Calculated properties

Task: estimate the r2SCAN result for LaYNi8Ge2 [Immm].
Answer: mean Y–neighbor distance (18 nearest neighbors) 3.067 Å

Q: What does r2SCAN give for Cu5Sc [F-43m]?
A: The lowest optical-branch frequency at the BZ center (negative for an imaginary mode) is 95.17 cm^-1.

Task: estimate the HSE06 result for AgCuFr2O4 [Amm2] (+1% uniaxial strain along [100]).
Answer: lowest optical-branch frequency at the BZ center (negative for an imaginary mode) 38.47 cm^-1

Q: What does SevenNet-l3i5 (machine-learned potential) give for Rb2Na2ThO4 [C2/m]?
A: The incompressibility is 39 GPa.

Task: estimate the r2SCAN result for Ga4Hf4Mo3V [I-42m].
Answer: mass density 10.74 g/cm^3, mean nearest-neighbour (NN) spacing 2.675 Å, length of lattice vector a 5.280 Å, lattice parameter c 14.78 Å, mean V–neighbor distance (8 nearest neighbors) 2.642 Å and mean Mo–neighbor distance (8 nearest neighbors) 2.660 Å

Q: What does HSE06 give for As2BeIn2P2Sn [C2]?
A: The mean atomic volume is 23.8 Å³/atom.

Task: estimate the LDA result for Zr2SnPtSe8 [P3m1] (+3% biaxial strain in the (0001) plane).
Answer: mean density of states in a window of roughly ±0.4 eV centred on E_F 0.168 states/eV per atom

Task: estimate the PBEsol result for AsCs2H4P [Imm2].
Answer: incompressibility 13 GPa

Task: estimate the DD-r²SCANH result for ordered Sn0.5Si0.5O2 [Cmmm].
Answer: theoretical E_gap 5.36 eV

Task: estimate the HSE06 result for AlSi3Y2 [Imm2] (remark: doubtful: it includes the strain energy of another functional's geometry).
Answer: formation energy -0.62 eV per atom

Q: What does r2SCAN give for CrN6Ti3V2 [C2/m]?
A: The mean Cr–neighbor distance (6 nearest neighbors) is 2.071 Å and the mean V–neighbor distance (6 nearest neighbors) is 2.100 Å.

Q: What does r2SCAN give for MgRh2Si [P4/mmm]?
A: The length of lattice vector a is 2.926 Å, the lattice parameter c is 6.371 Å, the mass density is 7.859 g/cm^3 and the mean nearest-neighbour (NN) spacing is 2.553 Å.

Q: What does MEAM (force field) give for L12 Fe3Pt [Pm-3m] (-2.4% biaxial strain in the (110) plane)?
A: The lowest optical-branch frequency at the BZ center (negative for an imaginary mode) is 141.0 cm^-1.

Task: estimate the PBEsol result for AuCs2CuSe2 [C2/m].
Answer: average electron effective mass 0.34 m0

Q: What does WC+SOC give for Si4GeSn3 [Cmm2] (+1.5% biaxial strain in the (001) plane)?
A: The theoretical E_gap is 0.00 eV.

Task: estimate the HSE06 result for BaZnO2 [P3121] (-1% uniaxial strain along [1-100]).
Answer: mean atomic volume 16.8 Å³/atom
Experiment gives unstrained BaZnO2 (P3121) a volume of 17.00 Å³/atom (diffraction).